Simulation summary

Compound, Symmetry, System, Functional, Remark, Result, experiment
Yb, No. 194, -, DFT (PBE), doubtful, crystallographic density Dx 8.399 g/cm^3; average nearest-neighbor distance 3.638 angstrom; a-axis length 3.638 angstrom; lattice constant c 5.970 angstrom; min. NN distance for Yb 3.638 angstrom, Yb (α): density 6.959 g/cm³ (298 K)
Ti2CrAg2, No. 139, at 7.5 GPa, DFT (PBEsol), -, crystallographic density Dx 7.801 g/cm^3; average nearest-neighbor distance 2.737 angstrom; average Ti-site bond length (12 nearest neighbors) 2.803 angstrom, -
MgCdZnS3, No. 156, -, DFT (PBEsol), -, crystallographic density Dx 3.732 g/cm^3; average nearest-neighbor distance 2.394 angstrom; a-axis length 3.964 angstrom; lattice constant c 9.753 angstrom; average S-site bond length (4 nearest neighbors) 2.433 angstrom, -
Sr2ZnMoO6, No. 225, -1% uniaxial strain along [001], DFT (LDA), -, crystallographic density Dx 6.081 g/cm^3; average nearest-neighbor distance 2.065 angstrom; shortest O–X distance (X in the first shell) 1.875 angstrom; d_max from O to its first coordination shell 2.025 angstrom; mean lateral strain ε_lat 0.335 %, -
rocksalt SnSe, No. 225, -2% biaxial strain in the (001) plane, DFT (PBEsol), -, crystallographic density Dx 6.497 g/cm^3; average nearest-neighbor distance 2.912 angstrom; shortest Sn–X distance (X in the first shell) 2.912 angstrom; d_max from Sn to its first coordination shell 2.980 angstrom; lattice strain Δd/d0 of the (001) planes 0.306 %, "unstrained SnSe (orthorhombic distorted rock salt, Pnma): density 6.18 g/cm³ (300 K)"
HfVN2, P-6m2, -, DFT (PBEsol), -, crystallographic density Dx 9.085 g/cm^3; average nearest-neighbor distance 2.055 angstrom; a-axis length 3.559 angstrom; lattice constant c 4.290 angstrom; average V-site bond length (4 nearest neighbors) 2.077 angstrom, -
Sc3In2Al3N8, No. 8, Cm order with 67% unlike pairs, DFT (PBEsol), -, crystallographic density Dx 5.365 g/cm^3; average nearest-neighbor distance 2.066 angstrom; a-axis length 9.909 angstrom; lattice parameter b 4.407 angstrom; lattice constant c 8.842 angstrom; cell angle beta (conventional cell) 116.7 deg, -
LaNi2As2, No. 139, -, DFT (r2SCAN), -, crystallographic density Dx 7.834 g/cm^3; average nearest-neighbor distance 2.535 angstrom; a-axis length 4.133 angstrom; lattice constant c 10.08 angstrom; average As-site bond length (4 nearest neighbors) 2.361 angstrom, "c = 9.93 Å (tetragonal ThCr2Si2-type, diffraction)"
half-Heusler TmNiSb, -, -, DFT (PBEsol), -, crystallographic density Dx 9.453 g/cm^3; average nearest-neighbor distance 2.711 angstrom; a-axis length 6.261 angstrom; average Tm-site bond length (4 nearest neighbors) 2.711 angstrom, a = 6.241 Å (half-Heusler (MgAgAs-type))
SrCd2F6, No. 164, -, DFT (PBEsol), -, crystallographic density Dx 5.645 g/cm^3; average nearest-neighbor distance 2.327 angstrom; a-axis length 3.910 angstrom; lattice constant c 9.475 angstrom; average Cd-site bond length (8 nearest neighbors) 2.355 angstrom, -
Rb2InCuCl6, No. 225, +2.4% biaxial strain in the (001) plane, DFT (r2SCAN), -, crystallographic density Dx 3.558 g/cm^3; average nearest-neighbor distance 2.668 angstrom; shortest Cu–X distance (X in the first shell) 2.311 angstrom; d_max from Cu to its first coordination shell 2.645 angstrom; lattice strain Δd/d0 of the (001) planes -2.767 %, -
SrAg2As2, I4/mmm, -, DFT (PBE), -, crystallographic density Dx 6.616 g/cm^3; average nearest-neighbor distance 2.817 angstrom; a-axis length 4.406 angstrom; lattice constant c 11.72 angstrom; average Ag-site bond length (4 nearest neighbors) 2.735 angstrom, -
NaInO2, R-3m, -, DFT (PBEsol), -, crystallographic density Dx 4.642 g/cm^3; average nearest-neighbor distance 2.137 angstrom; a-axis length 3.303 angstrom; lattice constant c 19.29 angstrom; average Na-site bond length (2 nearest neighbors) 2.115 angstrom, -
GeSn5N8, Pm, -, DFT (PBEsol), -, crystallographic density Dx 5.911 g/cm^3; average nearest-neighbor distance 1.978 angstrom; a-axis length 8.563 angstrom; lattice parameter b 3.370 angstrom; lattice constant c 8.679 angstrom; cell angle beta (conventional cell) 119.2 deg, -
PbCuPF, No. 123, -, DFT (r2SCAN), -, crystallographic density Dx 7.063 g/cm^3; average nearest-neighbor distance 2.292 angstrom; a-axis length 4.056 angstrom; lattice constant c 4.584 angstrom; average Pb-site bond length (2 nearest neighbors) 2.292 angstrom, -
B2 CoTi, -, -, DFT (PBE), -, crystallographic density Dx 6.654 g/cm^3; average nearest-neighbor distance 2.587 angstrom; a-axis length 2.987 angstrom; average Ti-site bond length (8 nearest neighbors) 2.587 angstrom, a = 2.995 Å (CsCl type)
Nd2Ir2O7, No. 227, +4.5% biaxial strain in the (001) plane, DFT (PBE), -, crystallographic density Dx 8.839 g/cm^3; average nearest-neighbor distance 2.119 angstrom; shortest Nd–X distance (X in the first shell) 2.291 angstrom; d_max from Nd to its first coordination shell 2.605 angstrom; lattice strain Δd/d0 of the (001) planes -4.243 %, -
CsAlO2, No. 227, -, DFT (PBEsol), -, crystallographic density Dx 4.760 g/cm^3; average nearest-neighbor distance 2.160 angstrom; a-axis length 8.121 angstrom; average Cs-site bond length (20 nearest neighbors) 3.426 angstrom, a = 8.098 Å (diffraction)
HfZr3O8, Pmm2, -, DFT (PBEsol), -, crystallographic density Dx 3.850 g/cm^3; average nearest-neighbor distance 1.987 angstrom; a-axis length 3.996 angstrom; lattice parameter b 6.476 angstrom; lattice constant c 9.670 angstrom; average Zr-site bond length (5 nearest neighbors) 2.037 angstrom, -
Be7HgSe6Te2, No. 38, -, DFT (PBEsol), -, crystallographic density Dx 5.322 g/cm^3; average nearest-neighbor distance 2.267 angstrom; a-axis length 3.779 angstrom; lattice parameter b 15.13 angstrom; lattice constant c 10.84 angstrom; average Be-site bond length (4 nearest neighbors) 2.293 angstrom, -
cubic PbTiO3, -, -, DFT (PBE), -, crystallographic density Dx 8.063 g/cm^3; average nearest-neighbor distance 2.148 angstrom; a-axis length 3.967 angstrom; average Ti-site bond length (6 nearest neighbors) 1.983 angstrom, a = 3.96 Å (cubic perovskite); PbTiO3 (P4mm): density 7.96 g/cm³
PtLiSi, No. 216, +2% biaxial strain in the (001) plane, DFT (PBEsol), -, crystallographic density Dx 8.278 g/cm^3; average nearest-neighbor distance 2.467 angstrom; shortest Si–X distance (X in the first shell) 2.467 angstrom; d_max from Si to its first coordination shell 2.467 angstrom; lattice strain Δd/d0 of the (001) planes -2.662 %, -
VMoC, No. 119, -, DFT (PBEsol), -, crystallographic density Dx 7.570 g/cm^3; average nearest-neighbor distance 1.995 angstrom; a-axis length 4.157 angstrom; lattice constant c 8.068 angstrom; average V-site bond length (3 nearest neighbors) 2.051 angstrom, -
PdRu3GeSi3, No. 6, -, DFT (PBEsol), -, crystallographic density Dx 8.501 g/cm^3; average nearest-neighbor distance 2.430 angstrom; a-axis length 5.735 angstrom; lattice parameter b 3.021 angstrom; lattice constant c 6.387 angstrom; cell angle beta (conventional cell) 90.24 deg, -
BiS2, No. 205, -, r²SCAN+D3(BJ), -, crystallographic density Dx 6.030 g/cm^3; average nearest-neighbor distance 2.788 angstrom; a-axis length 6.701 angstrom; min. NN distance for Bi 2.788 angstrom, -
Ba2RuSnO6, No. 123, -, DFT (PBEsol), -, crystallographic density Dx 7.325 g/cm^3; average nearest-neighbor distance 2.181 angstrom; a-axis length 4.025 angstrom; lattice constant c 8.262 angstrom; average Ru-site bond length (6 nearest neighbors) 2.018 angstrom, -
HgV2P4O14, No. 2, -, DFT (PBE), -, crystallographic density Dx 3.975 g/cm^3; average nearest-neighbor distance 1.621 angstrom; a-axis length 4.856 angstrom; lattice parameter b 7.088 angstrom; lattice constant c 8.141 angstrom; average Hg-site bond length (6 nearest neighbors) 2.828 angstrom, "a = 4.848, b = 6.892, c = 8.077 Å (single crystal, single-crystal X-ray diffraction, on the paper's own axes)"
KNaFeF4, No. 42, -, DFT (PBEsol), -, crystallographic density Dx 3.113 g/cm^3; average nearest-neighbor distance 2.120 angstrom; a-axis length 5.846 angstrom; lattice parameter b 5.849 angstrom; lattice constant c 12.10 angstrom; average Fe-site bond length (6 nearest neighbors) 2.041 angstrom, -
InGa2N2Sb, No. 156, -, DFT (PBEsol), -, crystallographic density Dx 6.677 g/cm^3; average nearest-neighbor distance 2.119 angstrom; a-axis length 3.178 angstrom; lattice constant c 11.49 angstrom; average N-site bond length (4 nearest neighbors) 1.981 angstrom, -
AgI, F-43m, started as I-4m2, DFT (PBEsol), -, crystallographic density Dx 5.816 g/cm^3; average nearest-neighbor distance 2.792 angstrom; a-axis length 6.448 angstrom; min. NN distance for Ag 2.792 angstrom, "density 5.68 g/cm³ (miersite, zincblende), a = 6.502 Å (sphalerite)"
HgPtAs2, No. 160, -, DFT (PBE), -, crystallographic density Dx 8.923 g/cm^3; average nearest-neighbor distance 2.471 angstrom; a-axis length 4.174 angstrom; lattice constant c 20.18 angstrom; average Hg-site bond length (4 nearest neighbors) 2.686 angstrom, -
BiPb, No. 166, -, DFT (PBEsol), -, crystallographic density Dx 10.56 g/cm^3; average nearest-neighbor distance 3.198 angstrom; a-axis length 4.513 angstrom; lattice constant c 11.13 angstrom; average Pb-site bond length (6 nearest neighbors) 3.198 angstrom, -